Calculated properties

Crystal  Space group  System  Functional  Remark  Result  lab value
Mg3RhPt2  P-3m1  (10-10) surface, 3.8 Å film  HSE06 hybrid DFT  doubtful  N(E) within ~0.2 eV of E_F 0.361 states/eV per atom  -
Ag3Bi4LiO8Se4Zr2  C222  -  r2SCAN meta-GGA  -  theoretical density 8.257 g cm⁻³; average nearest-neighbor distance 2.430 Å; lattice constant a 5.409 Å; lattice parameter b 24.65 Å; cell parameter along the c axis 5.409 Å; Li–neighbour distance averaged over the 8 closest atoms 2.685 Å  -
Al11Re4  P-1  -  DFT (PBEsol)  -  N(E) within ~0.4 eV of E_F 0.224 states/eV per atom  -
AsCuZr4  P4/mcc  (101) slab, 6.2 Å thick layer  MACE-MPA-0 (machine-learned potential)  -  surface formation energy 1.49 J m⁻²  -
Y3PtIn5  P-62m  (10-10) surface, 6.4 Å film  r2SCAN meta-GGA  -  calculated bandgap energy 0.00 eV  -
CrAu3  I4/mmm  neutral Cr vacancy, 32-atom cell  r2SCAN meta-GGA  -  average outward displacement of the defect's nearest neighbors -0.025 Å; maximum displacement of a host atom from its unrelaxed position 0.026 Å  -
MnNi5Zn6  Immm  (001) slab, 16.9 Å thick layer  HISS  -  N(E) within ~0.2 eV of E_F 0.234 states/eV per atom; spin polarization around the Fermi energy -10.23 %; largest local spin magnetic moment μ_spin 4.210 μ_B  -
MoTaW2  F-43m  (110) slab, 9.0 Å thick layer  HISS+SOC  -  calculated bandgap energy 0.00 eV  -
Pt2SSe2Te  P21  point defect P_Se (next to 2 Pt and 1 Te), x_P = 12.5%  r2SCAN+rVV10  doubtful: the moment doesn't fit the electron count, so bands are partly filled on this k-mesh  total spin moment m_s of the cell 0.556 μ_B; largest local spin magnetic moment μ_spin 0.123 μ_B  -
pyrite-type PbO2  Pa-3  (001) surface, 5.4 Å film  MACE-MPA-0 (machine-learned potential)  -  surface formation energy 0.79 J m⁻²  -
C7Nb2PSi2Ta4  Cm  mid pair  r2SCAN meta-GGA  -  N(E) within ~0.4 eV of E_F 0.334 states/eV per atom  -
alpha-MnO2  -  -  HSE06 hybrid DFT  not the ground state  mean atomic volume 11.1 A^3/atom  volume = 11.43 Å³/atom (diffraction)
Mo3Ru4W  P-6m2  (11-20) slab, 6.9 Å thick layer  r2SCAN meta-GGA  -  surface formation energy 2.85 J m⁻²  -
NbCu2  I4/mmm  -  DFT (PBEsol)  -  stiffness matrix element C13 152.0 GPa; stiffness matrix element C33 218.1 GPa; stiffness matrix element C44 112.2 GPa; Hill-averaged Poisson ratio 0.349; polycrystalline longitudinal sound velocity 5.289 km s⁻¹; shear sound speed (polycrystalline) 2.547 km s⁻¹  -
CHf2Zn  R-3m  -  r2SCAN-L  -  N(E) within ~0.2 eV of E_F 0.458 states/eV per atom; average band velocity magnitude at E_F 4.153 10⁵ m/s  -
rhombohedral GeTe  -  point defect Cr_Ge, x_Cr = 12.5%  r2SCAN+rVV10  -  total spin moment m_s of the cell 4 μ_B; largest local spin magnetic moment μ_spin 3.949 μ_B  -
Al3AsGaN3  P3m1  (11-20) slab, 6.5 Å thick layer  r2SCAN+D3(BJ)-ATM  -  valence band maximum below the vacuum level 4.76 eV  -
GaLiPtZr  F-43m  (110) slab, 8.9 Å thick layer  r2SCAN meta-GGA  -  surface formation energy 1.68 J m⁻²  -
CdMgTe2  Pmn21  neutral point defect V_Mg, 32-atom host supercell, chemical potentials taken from the elemental phases  PET-OMat-S (machine-learned potential)  -  energy of formation 3.38 eV  -
CCl2Lu2  C2/m  -  PBEsol+D3  -  calculated bandgap energy 0.66 eV  -
AlPSZn  Cm  -  DD-RSH-CAM  -  calculated bandgap energy 3.19 eV  -
LaPd5Ag2  I4/mmm  (100) surface, 8.3 Å film  r2SCAN meta-GGA  -  workfunction 4.04 eV  -
BaCaCdSb2  Cmc21  -  HSE06 hybrid DFT  -  calculated bandgap energy 0.80 eV  -
GeRh5Sc6  Immm  neutral point defect V_Rh (site 3 of 3), 24-atom host supercell, chemical potentials taken from the elemental phases  r2SCAN+D3(BJ)  -  energy of formation 2.22 eV  -